First-principles data

We ran PET-OMat-S (machine-learned potential) on VMoN$_2$ (R$\bar{3}$m, no. 166) and found that its B$_0$ is 295 GPa. When In$_2$Al$_4$NAs$_5$ (P3m1, no. 156) is calculated with PET-MAD-S 1.6 (machine-learned potential), the B$_0$ is 72 GPa. We ran PET-OMat-S (machine-learned potential) on La$_2$Pb (P6$_3$/mmc, no. 194) and found that its B$_0$ is 45 GPa. When InAu$_2$Sb$_3$ (Imm2, no. 44) is calculated with PET-MAD-S 1.6 (machine-learned potential), the B$_0$ is 61 GPa. When Ga$_3$PAs$_2$ (P3m1, no. 156) (in the Al$_3$PAs$_2$ lattice) is calculated with MACE-MPA-0 (machine-learned potential), the B$_0$ is 76 GPa. When zinc blende magnesium sulfide is calculated with PBEsol, the B$_0$ is 58 GPa. When MgS (Fm-3m) is measured, the bulk modulus is 78.9 GPa (powder, high-pressure equation of state). When Cd$_2$ZnN$_2$ (I4/mmm, no. 139) is calculated with PET-MAD-S 1.6 (machine-learned potential), the B$_0$ is 115 GPa. When ScIn$_7$N$_8$ (C2/m, no. 12) is calculated with PET-OMat-S (machine-learned potential), the B$_0$ is 153 GPa. We ran r2SCAN on Mg$_5$ZnO$_6$ (P4/mmm, no. 123) and found that its B$_0$ is 171 GPa. When Ga4AlNP4 (R3m) is calculated with PET-OMat-S (machine-learned potential), the B$_0$ is 85 GPa. When Hg3SSeTe (P3m1) is calculated with Stillinger-Weber (force field), the B$_0$ is 51 GPa. When WSnO$_4$ (P4/mmm, no. 123) is calculated with PBE, the B$_0$ is 217 GPa. Measurements on WSnO4 (Pnna) find a bulk modulus of 73.6 GPa (synchrotron powder XRD in a diamond-anvil cell).